{"compound": "SrVBi2", "space_group": "I4/mmm", "system": "-1.5% biaxial strain in the (001) plane", "method": "SevenNet-0 (machine-learned potential)", "mean atomic volume [Å³ per atom]": 29.5}
{"compound": "β-gallium(III) nitride", "measured": "GaN (P63mc): volume = 11.52 Å³/atom (diffraction)", "method": "GFN1-xTB (tight binding)", "mean atomic volume [Å³ per atom]": 12.9}